First-principles data

crystal, symmetry, case, method, remark, result, experimental value
monoclinic Fe-Pt-Pd compound Fe2Pt3Pd7, No. 12, -, PBEsol+SOC, -, D(E) averaged from about 0.4 eV below to about 0.4 eV above EF 1.055 states/eV per atom; maximum atom-resolved spin moment 3.214 Bohr magnetons; max. abs. orbital moment on a single atom 0.071 Bohr magnetons, -
cubic Mg-La-Y-Al compound MgLaYAl, No. 215, -, revTPSS, -, D(E) averaged from about 0.4 eV below to about 0.4 eV above EF 0.772 states/eV per atom, -
monoclinic tungsten molybdenum tantalum oxide (WMo2TaO8), No. 10, sheared by +3.38% between the [100] and [001] axes, DFT (PBEsol), -, D(E) averaged from about 0.4 eV below to about 0.4 eV above EF 0.415 states/eV per atom; energy difference ΔE with respect to the unstrained lattice 12.49 meV/atom; shear stress 10.74 GPa, -
orthorhombic Co2Ge (dicobalt germanide), No. 62, +1.6% [010] uniaxial strain, DFT (r2SCAN), -, D(E) averaged from about 0.4 eV below to about 0.4 eV above EF 0.761 states/eV per atom; spin polarization near the Fermi level -42.65 %; maximum atom-resolved spin moment 1.146 Bohr magnetons, -
tetragonal zirconium gallium boride (Zr4GaB), No. 124, -, AM05, -, D(E) averaged from about 0.4 eV below to about 0.4 eV above EF 1.100 states/eV per atom, -
trigonal hafnium vanadium tin sulfide (HfVSn2S8), No. 156, spin-unpolarized, rVV10, -, D(E) averaged from about 0.4 eV below to about 0.4 eV above EF 0.381 states/eV per atom; energy difference E − EFM (reference initialized as FM) 201.2 meV per V atom, -
orthorhombic Ag3 Ge1 Te4, No. 31, -, DFT (r2SCAN), -, D(E) averaged from about 0.4 eV below to about 0.4 eV above EF 0.491 states/eV per atom, -
σ-Ta2Al, No. 136, -0.5% [100] uniaxial strain, DFT (PBEsol), -, D(E) averaged from about 0.4 eV below to about 0.4 eV above EF 0.626 states/eV per atom; energy difference ΔE with respect to the unstrained lattice 0.382 meV/atom; axial stress under uniaxial loading (tensile positive) -1.453 GPa, -
Pd8Sn2Bi, C2/m, +1.6% uniaxial strain along [100], DFT (PBEsol), -, D(E) averaged from about 0.4 eV below to about 0.4 eV above EF 0.472 states/eV per atom; energy difference ΔE with respect to the unstrained lattice 0.990 meV/atom; axial stress under uniaxial loading (tensile positive) 1.259 GPa, -
orthorhombic barium cobalt phosphide (Ba2Co3P3), No. 71, at the lattice parameters of Ba2Pd3P3, DFT (r2SCAN), -, D(E) averaged from about 0.4 eV below to about 0.4 eV above EF 0.453 states/eV per atom; spin polarization near the Fermi level -24.85 %; maximum atom-resolved spin moment 1.746 Bohr magnetons, -
rock-salt zirconium nitride, -, -, DFT (r2SCAN), -, D(E) averaged from about 0.4 eV below to about 0.4 eV above EF 0.315 states/eV per atom; GH 161.4 GPa; aggregate Young's modulus Y (VRH) 402.1 GPa; stiffness matrix element C11 475.4 GPa; stiffness matrix element C12 209.1 GPa; stiffness matrix element C13 109.6 GPa, "shear modulus = 153 GPa (rock salt, average shear modulus), Young's modulus = 510 GPa (fcc), C11 = 471 GPa (295 K, neutron scattering), C12 = 88 GPa (295 K, neutron scattering)"
trigonal Mo3 Nb1 S1 Se7, No. 156, biaxially strained by -1.6% in the (0001) plane, r²SCAN+rVV10, -, D(E) averaged from about 0.4 eV below to about 0.4 eV above EF 0.230 states/eV per atom; energy difference ΔE with respect to the unstrained lattice 7.620 meV/atom; half-trace of the in-plane stress tensor (compression negative) -3.776 GPa, -
rhombohedral magnesium cobalt nickel oxide (MgCoNi3O8), No. 166, biaxially strained by -1.5% in the (11-20) plane, DFT (r2SCAN), -, D(E) averaged from about 0.4 eV below to about 0.4 eV above EF 0.636 states/eV per atom; energy difference ΔE with respect to the unstrained lattice 3.466 meV/atom; half-trace of the in-plane stress tensor (compression negative) -3.791 GPa, -
Y2Mo2O7, Fd-3m, "+1.6% uniaxial strain along [001], other dimensions held", DFT (r2SCAN), -, D(E) averaged from about 0.4 eV below to about 0.4 eV above EF 0.224 states/eV per atom; spin polarization near the Fermi level 99.98 %; maximum atom-resolved spin moment 1.768 Bohr magnetons; energy difference ΔE with respect to the unstrained lattice 2.920 meV/atom; axial stress under uniaxial loading (tensile positive) 5.150 GPa, -
monoclinic Mo3 S1 Se7 V1, No. 6, -, GFN1-xTB (tight binding), doubtful: it relaxed to a cell whose proportions differ from the given one's by over 8%, D(E) averaged from about 0.4 eV below to about 0.4 eV above EF 0.507 states/eV per atom, -
monoclinic vanadium molybdenum boride (VMoB3), No. 12, -, HSE12s, -, D(E) averaged from about 0.4 eV below to about 0.4 eV above EF 0.291 states/eV per atom, -
tetragonal Ti-Ir-Cu compound Ti8Ir3Cu5, No. 99, at the lattice parameters of Ti8Co3Cu5, hybrid DFT (HSE06), -, D(E) averaged from about 0.4 eV below to about 0.4 eV above EF 0.543 states/eV per atom, -
tetrataenite (NiFe), -, +3% [100] uniaxial strain, DFT (PBEsol), not the ground state, D(E) averaged from about 0.4 eV below to about 0.4 eV above EF 1.294 states/eV per atom; maximum atom-resolved spin moment 2.413 Bohr magnetons; energy difference ΔE with respect to the unstrained lattice 7.143 meV/atom; axial stress under uniaxial loading (tensile positive) 6.713 GPa, "unstrained NiFe (alloy, Fm-3m): ordered moment = 2.6 μB (for Fe, neutron diffuse scattering)"
tetragonal La1 Mn1 N1 P1, No. 129, spins antiparallel between neighbouring (110) planes, DFT (r2SCAN), -, D(E) averaged from about 0.4 eV below to about 0.4 eV above EF 0.409 states/eV per atom; maximum atom-resolved spin moment 1.920 Bohr magnetons; E − EFM (FM-initialized reference) 222.0 meV per Mn atom, -
monoclinic technetium palladium oxide (TcPdO4), No. 14, biaxially strained by +3% in the (001) plane, DFT-LDA, -, D(E) averaged from about 0.4 eV below to about 0.4 eV above EF 0.575 states/eV per atom, -
Mn2Co3Pt4Ni3, P2/m, -, MGGAC, -, D(E) averaged from about 0.4 eV below to about 0.4 eV above EF 0.687 states/eV per atom; spin polarization near the Fermi level -49.88 %; maximum atom-resolved spin moment 3.770 Bohr magnetons, -
orthorhombic Mg-Zr-Sc compound Mg6Zr3Sc5, No. 38, Amm2 atomic arrangement with 50% mixed pairs, DFT (r2SCAN), -, D(E) averaged from about 0.4 eV below to about 0.4 eV above EF 0.834 states/eV per atom; energy per atom referenced to the Amm2-ordered phase with 62% unlike pairs -3.387 meV/atom, -
triclinic Mg-Y-Cu-Au compound Mg3Y2CuAu, No. 1, -, rev-vdW-DF2, -, D(E) averaged from about 0.4 eV below to about 0.4 eV above EF 0.597 states/eV per atom, -
triclinic Al2 Au3 Ga1 Ti3 Zn3, No. 2, P-1 atomic arrangement with 56% mixed pairs, hybrid DFT (HSE06), -, D(E) averaged from about 0.4 eV below to about 0.4 eV above EF 0.442 states/eV per atom, -
monoclinic ruthenium selenide (RuSe4), No. 12, -, DFT-LDA, -, D(E) averaged from about 0.4 eV below to about 0.4 eV above EF 0.445 states/eV per atom, -
monoclinic C5 Ge7 Pb4, No. 6, external pressure of 5 GPa, hybrid DFT (HSE06), -, D(E) averaged from about 0.4 eV below to about 0.4 eV above EF 0.192 states/eV per atom, -
trigonal Ti-Pd-Sn compound Ti6PdSn, No. 147, -, r²SCAN+D3(BJ), -, D(E) averaged from about 0.4 eV below to about 0.4 eV above EF 1.054 states/eV per atom; energy relative to the Pm-3 ordering -22.06 meV/atom, -
U4B3C5, Pmm2, +3.6% uniaxial strain along [100], DFT (PBEsol), -, D(E) averaged from about 0.4 eV below to about 0.4 eV above EF 1.183 states/eV per atom; energy difference ΔE with respect to the unstrained lattice 10.56 meV/atom; axial stress under uniaxial loading (tensile positive) 7.622 GPa, -
tetragonal vanadium niobium tantalum oxide (VNbTaO6), No. 102, moments aligned ferromagnetically, DFT (PBEsol), -, D(E) averaged from about 0.4 eV below to about 0.4 eV above EF 0.426 states/eV per atom; spin polarization near the Fermi level 34.28 %; maximum atom-resolved spin moment 1.611 Bohr magnetons, -
cubic V-Mn-Fe-Mg compound VMnFeMg, No. 216, -, r²SCAN-L, doubtful, D(E) averaged from about 0.4 eV below to about 0.4 eV above EF 0.828 states/eV per atom; spin polarization near the Fermi level -20.99 %; maximum atom-resolved spin moment 3.431 Bohr magnetons, -
triclinic Ti-Mo-Al-Ni compound Ti2Mo8AlNi, No. 2, external pressure of 9 GPa, DFT (r2SCAN), -, D(E) averaged from about 0.4 eV below to about 0.4 eV above EF 0.890 states/eV per atom, -
tetragonal Y-Mn-Pt compound Y2MnPt9, No. 139, at the lattice parameters of Sc2MnPt9, DFT (r2SCAN), -, D(E) averaged from about 0.4 eV below to about 0.4 eV above EF 0.675 states/eV per atom; spin polarization near the Fermi level 9.46 %; maximum atom-resolved spin moment 4.202 Bohr magnetons, -